First-principles data

1. AsSb in P4/mmm: PET-OMat-S (machine-learned potential) E_f 0.17 eV atom⁻¹
2. BiSbY₂ in R-3m, rhombohedral: DFT-PBEsol E_f -1.08 eV atom⁻¹
3. cubic O₃SrTi: DFT-PBEsol theoretical density 5.182 g/cm³, mean distance to the closest neighbouring atom 2.105 angstrom, a-axis lattice constant 3.888 angstrom, Ti-site bond length averaged over the 6 nearest neighbours 1.944 angstrom; vs experimental value: density 5.117 g/cm³ (single crystal), a = 3.913 Å (powder X-ray diffraction)
4. ScGa2AlO6 in R-3, R-3 order with 100% unlike pairs: HSE03 theoretical Eg 5.09 eV
5. NiPV in F-43m, cubic, sheared by +1.2% between the [001] and [110] axes: DFT (LDA) density of states within about 0.2 eV of the Fermi energy 0.893 states/eV per atom, average Fermi velocity 1.775 10⁵ m/s, spin polarization P close to the Fermi level 57.44 %, maximum spin magnetic moment on a single atom 1.429 μ_B
6. Co2Pd in P-3m1: DFT-PBEsol magnetic moment per atom 1.24 μ_B/atom
7. AlCu₃Ni₂ in Pm, monoclinic, +2.4% biaxial strain parallel to (001): DFT-PBEsol magnetic moment per atom 0.08 μ_B/atom
8. CuAu-type CuInSe₂, -2% biaxial strain parallel to (001): PBEsol+D3 total energy per atom referenced to zero strain 3.447 meV per atom, average of the two in-plane principal stresses (tension taken as positive) -1.155 GPa
9. AlGaIn₆P₈ in Pm, monoclinic: PBE0@PBE theoretical direct gap Eg,dir 2.206 eV
10. O₈Pb₃Si in C2/m, monoclinic: DFT-PBEsol theoretical density 8.786 g/cm³, mean distance to the closest neighbouring atom 1.944 angstrom, a-axis lattice constant 9.334 angstrom, unit cell dimension b 6.448 angstrom, unit-cell edge length c 4.884 angstrom, β (conventional cell) 90.10 °
11. cubic perovskite AlLaO₃, -0.5% biaxial strain parallel to (001): PET-OMat-S (machine-learned potential) V/N 11.0 Å^3/atom; vs experimental value: unstrained AlLaO3 (Pm-3m): volume 11.08 Å³/atom (diffraction)
12. CuK₅Se₃ in P-62m, hexagonal: SevenNet-l3i5 (machine-learned potential) V/N 35.6 Å^3/atom
13. As₂VY in P4/mmm, tetragonal, +3% biaxial strain parallel to (001), zero out-of-plane strain: DFT-PBEsol density of states within about 0.4 eV of the Fermi energy 0.822 states/eV per atom, maximum spin magnetic moment on a single atom 2.002 μ_B, total energy per atom referenced to zero strain 24.73 meV per atom, average of the two in-plane principal stresses (tension taken as positive) 6.086 GPa
14. MnPdTe₂ in P-3m1, trigonal, -1.5% [0001] uniaxial strain, lateral dimensions fixed: SevenNet-0 (machine-learned potential) total energy per atom referenced to zero strain 1.746 meV per atom, uniaxial stress σ (positive in tension) -1.635 GPa
15. GeO₄Zr in I-4m2, tetragonal: mBJ (remark: doubtful) harmonic average of the effective mass of holes over crystal directions 5.958 m₀
16. δ′-NbN in P63/mmc, -0.5% biaxial strain in the (0001) plane: DFT-PBE V/N 10.7 Å^3/atom; vs experimental value: unstrained NbN (P63/mmc): volume 10.55 Å³/atom (diffraction)